Crystal, Symmetry, Case, Theory, Remark, Result, measured
tetragonal Na2MnSnSe4, No. 82, -, r2SCAN, -, maximum local spin moment 4.300 Bohr magnetons, -
SnZn5Te6, P3m1, -, SevenNet-l3i5 (machine-learned potential), -, formation enthalpy -0.4 eV per atom, -
tetragonal Au6NiBi, No. 123, -, PBEsol, -, V/N 18 Å³/atom, -
rhombohedral Hf2MnCo3, No. 166, -, HSE06, doubtful: it includes the strain energy of another functional's geometry, formation enthalpy -0.1 eV per atom, -
rhombohedral Sc4AgHg2In, No. 166, -, r2SCAN, -, density of states N(E) averaged over approximately EF ± 0.2 eV 0.827 states/eV per atom, -
hexagonal RuNi3SiGe, No. 187, -, HSE06, -, density of states N(E) averaged over approximately EF ± 0.2 eV 0.393 states/eV per atom, -
tetragonal LaIr2GeSi, No. 107, -, r2SCAN, -, formation enthalpy -1.0 eV per atom, -
antiperovskite Ba3SnO, Pm-3m, -, LDA, -, V/N 31 Å³/atom, volume = 32.34 Å³/atom (diffraction)
rhombohedral As2SeTe2, No. 166, on the lattice of Sc2SeTe2, r²SCAN+rVV10, -, C33 25.46 GPa; C44 11.84 GPa; VRH Poisson's ratio 0.212, -
monoclinic ordered GaP0.5As0.5, No. 8, +1% biaxial strain in the (010) plane, HLE17, -, computed minimum direct energy gap 1.086 eV, "GaP0.5As0.5 (alloy, F-43m): smallest direct gap = 2.04 eV (polycrystal, 1e+17 carriers per cm³, 300 K, electroreflectance)"
trigonal MgAl2GeO6, No. 164, -1.6% biaxial strain in the (0001) plane, HSE06+D3, -, a-axis length 2.901 Å; c 14.16 Å; theoretical density 3.970 g/cc; mean distance to the closest neighbouring atom 1.808 Å; shortest center-to-vertex distance in the Al coordination polyhedron 1.683 Å; longest Al–neighbour distance in the first coordination sphere 1.785 Å, -
orthorhombic CaAgSb, No. 62, +1% biaxial strain in the (001) plane, ωB97X, -, computed minimum direct energy gap 4.734 eV; median of the energy distribution of optical transitions 7.450 eV, -
MnB2, P6/mmm, +2.4% uniaxial strain along [0001], PBEsol+DMFT, -, largest screened d-shell local moment in the paramagnetic phase 1.631 Bohr magnetons; max. instantaneous d moment 2.373 Bohr magnetons, -
trigonal LaAuZnBi2, No. 156, -, PET-OMat-S (machine-learned potential), -, bulk modulus 41 GPa, -
triclinic C17H15NO4, No. 1, "+2% biaxial strain in the (001) plane, other dimensions held", LDA, -, computed minimum direct energy gap 2.249 eV, -
α-Fe2O3, R-3c, +1.12% shear strain between [11-20] and [0001], HSE06, -, computed electronic band gap 2.2 eV, "unstrained Fe2O3 (α, R-3c): band gap = 2.2 eV (pure)"
monoclinic Pb5CdSn2Te8, No. 8, -, PET-OMat-S (machine-learned potential), -, formation enthalpy -0.4 eV per atom, -
tetragonal TiSiP, No. 129, -, GAM, without LO-TO splitting, highest optical phonon frequency at Γ 587 cm-1, -
tetragonal In2GaBAs4, No. 121, -, TM, doubtful: it includes the strain energy of another functional's geometry, formation enthalpy 0.0 eV per atom, -
moissanite-6H (silicon carbide), -, -, GFN1-xTB (tight binding), -, hole effective mass (harmonic mean over directions) 0.886 mₑ, "hole mass = 1 m_e (6H, p-type, Hall measurements)"
rhombohedral Hf2NbMo3, No. 166, -2% biaxial strain in the (0001) plane, PBEsol+D3(BJ), -, density of states N(E) averaged over approximately EF ± 0.2 eV 0.582 states/eV per atom; strain energy 15.51 meV atom⁻¹; avg. in-plane stress (+ = tension) -7.284 GPa, -
triclinic C10H10Br2CdN6O2, No. 2, -, evGW0@PBEsol, -, computed minimum direct energy gap 4.990 eV, -
cubic NbOs3, No. 221, -, MS2, -, density of states N(E) averaged over approximately EF ± 0.2 eV 1.052 states/eV per atom; mean Fermi velocity ⟨vF⟩ 4.872 10⁵ m/s, -
tetragonal Sr4ZnCdSi4O2S12, No. 81, "+3% uniaxial strain along [100], other dimensions held", HSE06, -, computed electronic band gap 4.2 eV, -